Calculated properties

TaCu₂Al (P4mm, #99)
functional: rSCAN
electronic density of states near the Fermi level (within about 0.2 eV): 0.363 states/eV per atom
mean Fermi speed: 6.062 10⁵ m/s

Ga5In3N6As2 (P3m1)
functional: DFT-r2SCAN
heat of formation: -0.19 eV atom⁻¹

CaCd₂Zn₂Te₅ (R3m, #160), -1.5% [0001] uniaxial strain
functional: DFT-PBEsol
atomic volume: 32.8 Å³/atom

SrZn₂O₃ (Immm, #71), (001) biaxial strain, ε = -1.5%
functional: vdW-DF2
atomic volume: 13.2 Å³/atom

Pt₆Ge₂Si (P6̄2m, #189)
functional: DFT-PBEsol
heat of formation: -0.49 eV atom⁻¹

Ba₂La₂O₂Se₃ (C2/m, #12)
functional: DFT-PBEsol
calculated energy gap: 1.83 eV

CaWO4 (I41/a), +0.75% biaxial strain in the (001) plane
functional: DFT-PBEsol
static relative permittivity: 11.6
lab value: unstrained CaWO4 (I41/a): static permittivity 10 (ceramic, microwave frequency, sintered 1150 C)

BaMgO₂ (P4/nmm, #129)
functional: AM05
static relative permittivity: 23.8

WV₂SiC₄ (P3m1, #156)
functional: DFT-r2SCAN
remark: without LO-TO splitting
highest-frequency Γ mode without LO–TO splitting: 762 1/cm

NbIr2Cu (P4/mmm)
functional: OFR2
electronic density of states near the Fermi level (within about 0.2 eV): 0.246 states/eV per atom
mean Fermi speed: 5.149 10⁵ m/s

Zr₈In (I4/mmm, #139)
functional: PET-OMat-S (machine-learned potential)
isotropic shear modulus μ (Hill approximation): 29.41 GPa
VRH Young's modulus: 79.07 GPa
elastic modulus C11: 128.4 GPa
elastic modulus C12: 57.11 GPa
elastic modulus C13: 73.68 GPa
elastic modulus C33: 97.31 GPa

SrCd₂Ga₂ (I4/mmm, #139)
functional: DFT (LDA)
heat of formation: -0.43 eV atom⁻¹

CsCd₂GaSe₄ (I4̄2m, #121)
functional: PET-OMAD-S (machine-learned potential)
heat of formation: -0.65 eV atom⁻¹

Cu3Al5 (P2/m)
functional: DFT-r2SCAN
avg. NN distance at the Cu site (12 neighbors): 2.673 Å

InB₃AsPSb₂ (P1, #1)
functional: DFT-PBEsol
heat of formation: 0.26 eV atom⁻¹

CuScCl₄ (I4̄, #82)
functional: vdW-DF-cx
bulk modulus B_0: 13 GPa

Rh2CuAl (Fm-3m)
functional: revTPSS
heat of formation: -0.53 eV atom⁻¹

CO₂ (carbon dioxide) (Pnma, #62), at a pressure of 2 GPa
functional: HSE06+D3
remark: without LO-TO splitting
highest-frequency Γ mode without LO–TO splitting: 2491 1/cm
lab value: CO2 (alpha-CO2 (cubic), Pa-3): highest zone-centre phonon 2344 cm⁻¹ (film, 65 K, infrared transmission spectroscopy)

ScMgAlO₄ (R3m, #160)
functional: HSE06+BSE
electron–hole binding energy of the lowest direct excitonic state: 0.961 eV
spectral position of the lowest-energy bright exciton: 5.186 eV
refractive index at λ = 589 nm from the Bethe–Salpeter equation: 1.879
lab value: ScMgAlO4 (YbFe2O4 type, R-3m): refractive index 1.8409 (single crystal, at 589 nm, in the basal plane, variable angle spectroscopic ellipsometry)

VSe2 (R3m)
functional: DFT (LDA)
net magnetization: 0.18 Bohr magnetons per atom

ScMoN₃ (Ama2, #40)
functional: DFT-HSE06
a-axis lattice constant: 3.578 Å
unit cell dimension b: 14.29 Å
c: 5.070 Å
volumetric mass density: 4.686 g cm⁻³
mean distance to the closest neighbouring atom: 1.887 Å
shortest N–X distance (X in the first shell): 1.755 Å

La₂Co₂PbSi (P4mm, #99)
functional: r²SCAN+rVV10
electronic density of states near the Fermi level (within about 0.2 eV): 0.510 states/eV per atom
spin polarisation in the vicinity of the Fermi level: -22.55 %
largest atomic spin magnetic moment: 1.551 Bohr magnetons

Sr₆SnPbNF (F4̄3m, #216)
functional: SevenNet-0+D3(BJ) (machine-learned potential)
lowest zone-center optical phonon frequency (negative if imaginary): 16.71 1/cm

CdO (P3m1)
functional: PET-OMat-S (machine-learned potential)
remark: without LO-TO splitting
highest-frequency Γ mode without LO–TO splitting: 435 1/cm
lab value: CdO (rocksalt, Fm-3m): highest zone-centre phonon 262 cm⁻¹ (infrared measurements)

2H-vanadium disulfide
functional: r²SCAN+D3(BJ)+SOC
net magnetization: 0.32 Bohr magnetons per atom

K3NaAg2Te3 (Amm2)
functional: DFT-r2SCAN
heat of formation: -0.85 eV atom⁻¹

ZrTaSi (Imma, #74)
functional: DFT-HSE06
lowest zone-center optical phonon frequency (negative if imaginary): 65.66 1/cm

AlCl₃ (aluminium chloride) (R3̄, #148), at a pressure of 3 GPa
functional: vdW-DF2
atomic volume: 21.2 Å³/atom
lab value: AlCl3 (C2/m) at ambient pressure: volume 22.09 Å³/atom (diffraction)

CoMnCr₄Se₈ (F4̄3m, #216)
functional: DFT-r2SCAN
remark: not the ground state
net magnetization: 1.43 Bohr magnetons per atom

HfRu₂In (Immm, #71)
functional: DFT-r2SCAN
atomic volume: 16.6 Å³/atom

PtSi (platinum silicide) (P4/nmm, #129)
functional: MS1
heat of formation: -0.57 eV atom⁻¹
lab value: PtSi (Pnma): formation enthalpy -120 kJ/mol (298.15 K)

La₂Ge₂Se (R3̄m, #166), at a pressure of 2 GPa
functional: PET-OMAD-S (machine-learned potential)
lowest zone-center optical phonon frequency (negative if imaginary): 89.04 1/cm